[HSE06] TaNaF₄ (P2₁/c): theoretical band gap = 2.2 eV
[HSE06] SiAsH (I4̄): theoretical band gap = 2.3 eV
[HSE06] K₂GeO₂F₂ (I4/mmm): theoretical band gap = 2.4 eV
[an optimally tuned hybrid] LiBPO₄F (Cc): theoretical band gap = 11.4 eV
[r2SCAN+U] NiCoFeO4 (Imma): theoretical band gap = 0.4 eV
[r²SCAN] CoNiSr₂N₂ (P4₂/mnm): theoretical band gap = 0.0 eV
[r²SCAN] FeBi₂LiS₅ (P2/m): theoretical band gap = 0.9 eV
[HSE06] DyI₃ (P6₃/mcm) (remark: 4f levels left out): theoretical band gap = 2.6 eV
[HSE06] MgLi₄Te₃ (P4̄3m): theoretical band gap = 0.6 eV
[HSE06] VAgLi₂O₄ (I4̄2m): theoretical band gap = 3.4 eV
[DD-RSH-CAM] LiPO₃ (C2/c): theoretical band gap = 11.0 eV
[DD-r2SCANH with spin-orbit coupling] LaB3O6 (R3): theoretical band gap = 8.7 eV
[HSE06] Sn₃Cs₄I₁₂ (Im3̄m): theoretical band gap = 0.0 eV
[r2SCAN+U] VCrSiO₅ (C2/c): theoretical band gap = 1.6 eV
[GGA-PBE] IrAuF₈ (C2/m): theoretical band gap = 0.3 eV
[HSE06] Ba3BiN (P63/mmc): theoretical band gap = 1.4 eV
[r²SCAN] Zn₁₁Y₃ (Immm): theoretical band gap = 0.0 eV
[HSE06] ThBa₂O₄ (Pbam): theoretical band gap = 4.5 eV
[r²SCAN] Pt₂Ni₃Ca₃O₁₂ (C2/m): theoretical band gap = 0.3 eV
[r2SCAN+U] FeLiF₄ (Pnc2): theoretical band gap = 3.5 eV
[HSE06] Ir₃InS₅ (Pmn2₁): theoretical band gap = 0.5 eV
[HSEsol] RbAuSe2 (Pmmm): theoretical band gap = 0.5 eV
[HSE06] PtSr₂H₆ (Cmce): theoretical band gap = 2.1 eV
[r2SCAN+U] HfNiF₆ (Fm3̄m): theoretical band gap = 5.6 eV
[HSE06] TcFeLiO₄ (Imma): theoretical band gap = 1.7 eV
[HSE06] RbBr2Cl (P4/mmm): theoretical band gap = 2.9 eV
[r2SCAN+U] CrPrSrO₄ (I4mm) (remark: 4f levels left out): theoretical band gap = 2.6 eV
[r²SCAN] IrLaO₃ (Pnma): theoretical band gap = 1.1 eV
[HSE06] Cu₂SrGeS₄ (I4̄2m): theoretical band gap = 2.0 eV; vs experiment: Cu2SrGeS4 (trigonal): band gap 2.8 eV
[r2SCAN+U] TcCrNa₂O₆ (P2₁/c): theoretical band gap = 0.0 eV
[HSE06] Li₂KP (R3̄m): theoretical band gap = 1.4 eV
[r2SCAN+rVV10] wurtz-kesterite SnZnLi₂Se₄: theoretical band gap = 2.0 eV; vs experiment: band gap 2.0 eV (powder, diffuse reflectance)